DFT results

| crystal | space group | system | theory | volume [Å³/atom] | expt. |
|---|---|---|---|---|---|
| CuBiSe2 | R3m | - | PET-MAD-S 1.6 (machine-learned potential) | 27.2 | - |
| ZrRuBi | P-62m, #189 | at 6 gigapascals | DFT-PBEsol | 19.0 | - |
| BN (boron nitride) | Fmm2, #42 | -3% [001] uniaxial strain | GFN1-xTB (tight binding) | 9.1 | unstrained BN (F-43m): volume = 5.91 Å³/atom (diffraction) |
| ThGa2 | I41/amd | +1.6% biaxial strain in the (001) plane | DFT-r2SCAN | 22.7 | unstrained ThGa2 (I41/amd): volume = 21.95 Å³/atom (diffraction) |
| scheelite-type strontium tungstate | - | - | DFT-PBEsol | 14.4 | - |
| TaMoN2 | Imm2, #44 | - | DFT-PBE | 10.6 | - |
| Li5TaO5 | C2/m, #12 | - | PET-OMAD-S+D3(BJ) (machine-learned potential) | 9.3 | - |
| In2Al3NAs4 | R3m | - | DFT-PBEsol | 22.2 | - |
| ordered MoGe0.5Si1.5 | Amm2, #38 | +0.8% [100] uniaxial strain | DFT-PBEsol | 13.8 | - |
| Cs2CdPbBr6 | P4/mmm, #123 | +1.5% biaxial strain parallel to (100) | DFT-r2SCAN | 39.1 | - |
| SnWSeTe3 | P3m1, #156 | at 1 gigapascals | rev-vdW-DF2 | 26.5 | - |
| TaNb2VO10 | Pm, #6 | - | PET-OMat-S+D3(BJ) (machine-learned potential) | 13.8 | - |